Simulation summary

[CHGNet 0.3.0 (machine-learned potential)] rhombohedral InPNi2O6 [R3]: elastic constant C44 = 43.07 GPa, Hill-averaged Poisson ratio = 0.367, longitudinal wave speed c_L in a polycrystal = 6.433 km s⁻¹, transverse elastic wave velocity in the polycrystal = 2.946 km s⁻¹, elastic Debye temperature θ_D = 458.4 K
[MACE-MPA-0 (machine-learned potential)] FeNiO2 [P4/mmm]: elastic constant C44 = 80.37 GPa, Hill-averaged Poisson ratio = 0.342, longitudinal wave speed c_L in a polycrystal = 6.994 km s⁻¹, transverse elastic wave velocity in the polycrystal = 3.425 km s⁻¹, elastic Debye temperature θ_D = 527.3 K
[PET-MAD-S 1.6 (machine-learned potential)] rhombohedral Zr6CN3 [R3]: elastic constant C44 = 112.5 GPa, Hill-averaged Poisson ratio = 0.226, longitudinal wave speed c_L in a polycrystal = 6.933 km s⁻¹, transverse elastic wave velocity in the polycrystal = 4.124 km s⁻¹, elastic Debye temperature θ_D = 554.8 K
[PET-OMAD-S (machine-learned potential)] HfWN2 [P-6m2]: elastic constant C44 = 153.5 GPa, Hill-averaged Poisson ratio = 0.301, longitudinal wave speed c_L in a polycrystal = 5.537 km s⁻¹, transverse elastic wave velocity in the polycrystal = 2.952 km s⁻¹, elastic Debye temperature θ_D = 447.0 K
[SevenNet-l3i5 (machine-learned potential)] trigonal SrBa2F6 [P-3m1]: elastic constant C44 = 27.73 GPa, Hill-averaged Poisson ratio = 0.311, longitudinal wave speed c_L in a polycrystal = 4.567 km s⁻¹, transverse elastic wave velocity in the polycrystal = 2.392 km s⁻¹, elastic Debye temperature θ_D = 296.8 K
[DFT-PBE] wurtzite InN [P63mc] (remark: doubtful): elastic constant C44 = 46.72 GPa, Hill-averaged Poisson ratio = 0.313, empirically estimated Vickers hardness = 7.985 GPa, longitudinal wave speed c_L in a polycrystal = 5.388 km s⁻¹, transverse elastic wave velocity in the polycrystal = 2.811 km s⁻¹, elastic Debye temperature θ_D = 371.7 K; vs observed: Vickers hardness 11.2 GPa, Debye temperature 660 K (298 K); InN (P63mc): C44 55 GPa (film, grazing-incidence inelastic x-ray scattering)
[PET-OMat-S (machine-learned potential)] wurtzite MgTe [P63mc]: elastic constant C44 = 10.34 GPa, Hill-averaged Poisson ratio = 0.341, longitudinal wave speed c_L in a polycrystal = 3.663 km s⁻¹, transverse elastic wave velocity in the polycrystal = 1.800 km s⁻¹, elastic Debye temperature θ_D = 184.8 K
[PET-OMat-S (machine-learned potential)] rhombohedral Pt4Bi7Sb [R3]: elastic constant C44 = 25.55 GPa
[MACE-MPA-0 (machine-learned potential)] tetragonal Pt2NCl [P-4m2]: elastic constant C44 = 15.75 GPa, Hill-averaged Poisson ratio = 0.415, longitudinal wave speed c_L in a polycrystal = 3.249 km s⁻¹, transverse elastic wave velocity in the polycrystal = 1.238 km s⁻¹, elastic Debye temperature θ_D = 166.0 K
[PET-OMAD-S (machine-learned potential)] tetragonal Zr2Ga3Al3 [P-4m2]: elastic constant C44 = 60.44 GPa
[PET-OMat-S (machine-learned potential)] rhombohedral In5PSb4 [R3m]: elastic constant C44 = 15.60 GPa, Hill-averaged Poisson ratio = 0.301, empirically estimated Vickers hardness = 2.765 GPa, longitudinal wave speed c_L in a polycrystal = 3.494 km s⁻¹, transverse elastic wave velocity in the polycrystal = 1.866 km s⁻¹, elastic Debye temperature θ_D = 190.7 K
[MACE-MPA-0 (machine-learned potential)] trigonal Cd5HgS3Se3 [P3m1]: elastic constant C44 = 11.52 GPa, Hill-averaged Poisson ratio = 0.363, longitudinal wave speed c_L in a polycrystal = 3.399 km s⁻¹, transverse elastic wave velocity in the polycrystal = 1.575 km s⁻¹, elastic Debye temperature θ_D = 173.2 K
[PET-OMat-S (machine-learned potential)] rhombohedral PbCdSTe [R3m]: elastic constant C44 = 14.61 GPa
[PET-OMAD-S (machine-learned potential)] rhombohedral Hg5SeTe4 [R3m]: elastic constant C44 = 9.71 GPa, Hill-averaged Poisson ratio = 0.376, longitudinal wave speed c_L in a polycrystal = 2.693 km s⁻¹, transverse elastic wave velocity in the polycrystal = 1.200 km s⁻¹, elastic Debye temperature θ_D = 125.1 K
[SevenNet-l3i5 (machine-learned potential)] trigonal ZrWN2 [P-3m1]: elastic constant C44 = 102.9 GPa, Hill-averaged Poisson ratio = 0.350, longitudinal wave speed c_L in a polycrystal = 6.539 km s⁻¹, transverse elastic wave velocity in the polycrystal = 3.139 km s⁻¹, elastic Debye temperature θ_D = 466.4 K
[MACE-MPA-0 (machine-learned potential)] Na6CS [P-6m2]: elastic constant C44 = 8.91 GPa